beta-PbO (Pbcm): calculated and measured properties

Static dielectric constant: calculated: r2SCAN+rVV10 75.1; r²SCAN 47.4; r2SCAN and r2SCAN+rVV10 75.1; PBEsol 54.6 | lab: 25.9 (β-PbO massicot, orthorhombic)
Bulk modulus: calculated: r²SCAN 20 GPa; rev-vdW-DF2 25.4 GPa; r2SCAN+rVV10 29 GPa; r2SCAN+D3(BJ) 28.25 GPa | lab: 23 GPa (massicot, compression)
Volume: calculated: HSE06+D3 18.48 Å³/atom; PET-OMAD-S+D3(BJ) (machine-learned potential) 17.65 Å³/atom; optB86b-vdW 19.53 Å³/atom; CHGNet 0.3.0+D3(BJ) (machine-learned potential) 18.88 Å³/atom; SCAN+rVV10 18.96 Å³/atom; rev-vdW-DF2 19.65 Å³/atom; r²SCAN 20.5 Å³/atom; vdW-DF-cx 19.02 Å³/atom; PBE+D3 20.35 Å³/atom; HSEsol 19.56 Å³/atom; LDA 18.19 Å³/atom; rVV10 19.97 Å³/atom; PBEsol 19.39 Å³/atom; revPBE+D3(BJ) 19.17 Å³/atom | lab: 19.30 Å³/atom (diffraction); 19.22 Å³/atom (diffraction)
Band gap: calculated: mBJ 2.85 eV; GW (G0W0@PBEsol) 2.60 eV; r²SCAN 2.47 eV; rVV10 1.84 eV; HSE06 2.95 eV; GW (G0W0@r2SCAN) 2.62 eV; LDA 1.96 eV; PBE 1.88 eV; TASK 3.34 eV; PBE0@PBE 3.71 eV; rSCAN 2.51 eV; v2-sregTM 2.14 eV; PBEsol 1.98 eV; LAK 2.52 eV | lab: 2.8 eV (massicot); 2.7 eV (at an unstated temperature); 2.5 eV (orthorhombic beta); 2.67 eV (orthorhombic, 300 K, indirect)
Formation energy: calculated: HSE06+D3 -1.043 eV/atom; MACE-MPA-0+D3(BJ) (machine-learned potential) -1.271 eV/atom; SCAN+rVV10 -1.211 eV/atom; SevenNet-l3i5+D3(BJ) (machine-learned potential) -1.146 eV/atom; PBE+D3 -1.1 eV/atom; vdW-DF-cx -1.137 eV/atom; r²SCAN -1.237 eV/atom; PBE+D3(BJ) -1.133 eV/atom; r2SCAN+D3(BJ) -1.289 eV/atom; rev-vdW-DF2 -1.181 eV/atom; LDA -1.393 eV/atom; vdW-DF3-opt2 -1.205 eV/atom; rVV10 -1.234 eV/atom; PBEsol -1.098 eV/atom | lab: -217.3 kJ/mol, or -1.126 eV per atom (formation enthalpy, at 298 K)
Cohesive energy: calculated: r²SCAN 4.07 eV/atom; r2SCAN+rVV10 4.24 eV/atom | lab: 3.4134 eV per atom (yellow, 0 K)
Density: calculated: PBE+D3(BJ) 9.533 g/cm³; optB86b-vdW 9.49 g/cm³; r2SCAN+D3(BJ) 9.561 g/cm³; HSEsol 9.47 g/cm³; PBEsol 9.56 g/cm³; rVV10 9.278 g/cm³; vdW-DF-cx 9.74 g/cm³; HSE06+D3 10.02 g/cm³; vdW-DF3-opt2 9.43 g/cm³; r²SCAN 9.04 g/cm³; rev-vdW-DF2 9.33 g/cm³; r2SCAN+rVV10 9.64 g/cm³ | lab: 9.6 g/cm³ (β, orthorhombic (massicot)); 9.641 g/cm³ (massicot, 300 K, X-ray cell volume)